Calculated properties

crystal & symmetry & system & functional & remark & result & observed \\
\hline
NbSnPtTe$_6$ & R3, rhombohedral & - & rVV10 & - & cell volume per atom 30.5 Å^3/atom & - \\
Sr$_2$PtAuIn$_{12}$ & I4/mmm, tetragonal & - & DFT-PBEsol & - & cell volume per atom 25.8 Å^3/atom & - \\
KLiNb$_2$S$_6$ & R3, rhombohedral & +3% biaxial strain in (10$\bar{1}$0), no Poisson relaxation & GLLB-SC & doubtful & m$_e$* 1.34 m_0 & - \\
Nb$_5$CN$_4$ & R$\bar{3}$m, rhombohedral & pressurized to 3 GPa & DFT (r2SCAN) & - & ΔV/V -0.937 % & - \\
CsKP$_3$ & Fmmm, orthorhombic & - & DFT (r2SCAN) & - & formation energy -0.58 eV/atom & - \\
AlGaS$_2$Se & Cmc2$_1$, orthorhombic & (010) biaxial strain, ε = +1.6% & PBEsol+D3(BJ) & - & m$_h$* (harmonic average over directions) 0.784 m_0 & - \\
ZnS & P3m1 & - & DFT-PBEsol & without LO-TO splitting & highest optical phonon frequency at Γ 339 cm-1 & ZnS (F-43m): highest zone-centre phonon 277 cm⁻¹ (Raman scattering at room temperature) \\
CsCaSbCl$_6$ & P312, trigonal & - & DFT-PBEsol & - & polycrystalline shear modulus in the Voigt-Reuss-Hill approximation 4.39 GPa; Young's modulus (Voigt–Reuss–Hill average) 11.86 GPa; c$_{11}$ 24.70 GPa; c$_{12}$ 16.13 GPa; c$_{13}$ 9.81 GPa & - \\